* Hf5SiN8 [R-3m]: HSE06@PBE calculated minimum direct band gap 2.407 eV
* cubic Ag2O [Pn-3m]: DFT (LDA) (remark: doubtful: the gap is so narrow that the bands may be crossed or inverted) calculated minimum direct band gap 0.056 eV [measured: band gap 1.2 eV (300 K)]
* GeSi$_2$ [P$\bar{3}$m1]: DFT-PBEsol calculated minimum direct band gap 0.965 eV
* 4H-silicon carbide: revTPSS calculated minimum direct band gap 3.190 eV [measured: SiC (3C, F-43m): smallest direct gap 5.8 eV (X5v-X1c critical point transition, assigned with band calculation, reflectivity)]
* LuBiGa$_2$O$_6$ [P$\bar{3}$m1]: r2SCAN+rVV10 calculated minimum direct band gap 2.746 eV
* YScAlN$_3$ [Imm2], ε$_{biax}$ = +3.6% in the (001) plane: mBJ calculated minimum direct band gap 2.279 eV
* YTaO4 [P-4m2], at 8 GPa: GW (G0W0@PBE) calculated minimum direct band gap 4.113 eV [measured: YTaO4 (C2/c) at ambient pressure: optical gap 5.0 eV (single crystal, absorption edge from Tauc plots of polarized transmittance)]
* ZrSn$_3$S$_8$ [C2/m], +0.5% uniaxial deformation along [010]: PBE0@PBE calculated minimum direct band gap 2.174 eV
* YAl3N4 [C2/m], on the lattice of YSc3N4: DFT-PBE calculated minimum direct band gap 1.267 eV
* W$_4$Se$_5$S$_3$ [Cm], ε$_{biax}$ = -3.6% in the (100) plane: PBE+D3(BJ) calculated minimum direct band gap 1.065 eV
* lead diselenite [P2$_1$/c], -0.5% uniaxial deformation along [010]: HSE06@PBE calculated minimum direct band gap 4.550 eV
* spinel cadmium thioaluminate: HSE06@PBE calculated minimum direct band gap 3.497 eV [measured: CdAl2S4 (I-4): band gap 3.94 eV (single crystal, 85 K, transmittance and reflectance)]
* SnO2 [I-4]: rSCAN calculated minimum direct band gap 2.753 eV [measured: SnO2 (P42/mnm): band gap 3.6 eV (n-type)]
* Sr$_2$TiSnO$_6$ [Fm$\bar{3}$m], +2% equibiaxial strain in (001), other strain components zero: DFT (r2SCAN) calculated minimum direct band gap 3.353 eV
* MgGeTe$_3$ [Pm], ε$_{biax}$ = +1.2% in the (001) plane: PBE0 calculated minimum direct band gap 1.639 eV
* WMoSeSTe2 [P3m1], -1.6% uniaxial strain along [11-20]: DFT (LDA) calculated minimum direct band gap 0.890 eV
* KO$_3$Br [R3m]: GW (G0W0@PBE) calculated minimum direct band gap 6.699 eV
* BaPbZr$_2$O$_6$ [Amm2]: DFT (r2SCAN) calculated minimum direct band gap 4.360 eV
* In$_2$YAlN$_4$ [Cm]: RPBE calculated minimum direct band gap 0.912 eV
* In$_2$SeS, ultrathin sheet: HSE06@PBE calculated minimum direct band gap 2.283 eV
* Ga$_4$Sb$_3$P [P$\bar{4}$3m]: DFT (r2SCAN) calculated minimum direct band gap 0.451 eV
* In2AlGaO6 [Cm], +0.8% biaxial strain in the (001) plane: HSE06@PBE calculated minimum direct band gap 3.453 eV
* CdMg$_2$ZnO$_4$ [Pm], [010]–[001] shear strain: +2.25%: HSE06@PBE calculated minimum direct band gap 2.962 eV
* MgCd$_2$ZnSe$_4$ [Cm]: HSE06@PBE calculated minimum direct band gap 1.900 eV
* ScInN$_2$ [P4/mmm]: LAK calculated minimum direct band gap 1.567 eV
* Ga$_4$Cl$_7$ [R$\bar{3}$m], pressure: 4 GPa: PBE0 calculated minimum direct band gap 4.844 eV
* PbLaAlO4 [I4mm]: HSE06@PBE calculated minimum direct band gap 3.350 eV
* TiRuTe [F$\bar{4}$3m], ε$_{biax}$ = +4.5% in the (111) plane: GW (G0W0@PBE) calculated minimum direct band gap 0.722 eV
* wurtzite tin carbide [P6$_3$mc], +1.5% equibiaxial strain in (0001), other strain components zero: PBE0@PBE calculated minimum direct band gap 1.976 eV
* GaAl$_5$As$_6$ [P3m1], using the GaAl$_5$P$_6$ cell parameters: HSE06@PBE calculated minimum direct band gap 2.748 eV
* Ag$_2$CdSnS$_4$ [I$\bar{4}$2m]: DFT (LDA) (remark: doubtful: the gap is so narrow that the bands may be crossed or inverted) calculated minimum direct band gap 0.053 eV
* MgZnO$_2$ [R$\bar{3}$m], ε$_{biax}$ = -1.5% in the (0001) plane: PBE0@PBE calculated minimum direct band gap 5.684 eV [measured: MgZnO2 (alloy, P63mc): band gap 4.5 eV (film)]